Simulation summary

At the GGA-PBE level, VCu6Sn6 (Cmmm) shows a net magnetic moment of 0.00 μB per atom. According to SCAN, Sn2TeS (P4/mmm) has a lowest optical phonon at the zone centre (negative if imaginary) of -144.9 cm⁻¹. According to MACE-MPA-0 (machine-learned potential), CuWO₄ (P1̄) (ε_[010] = -1%, uniaxial) has a volume of 11.9 Å³ per atom. In experiments on unstrained CuWO4 (P-1), the volume is 11.02 Å³/atom (diffraction). At the PET-OMat-S (machine-learned potential) level, PtCo₂NiSi₈ (R3m) shows a bulk modulus of 146 GPa. According to DFT-LDA, trigonal Te (P3₂21) has a volume of 31.0 Å³ per atom. In the lab, it shows a volume of 33.77 Å³/atom (diffraction). At the GGA-PBEsol level, Ba₂LaTaO₆ (R3̄) shows a lattice constant a of 6.120 Å, a lattice constant c of 14.66 Å, a density of 7.232 g/cm³ and a mean distance to the nearest neighbour of 2.172 Å. According to rev-vdW-DF2, Ge3Sn2C3 (P3m1) (at 2 GPa) has a density of states within about 0.2 eV of the Fermi level of 0.310 states/eV per atom. According to HSE06@PBE, TaNbO5 (P2/m) has a theoretical smallest direct gap of 3.819 eV.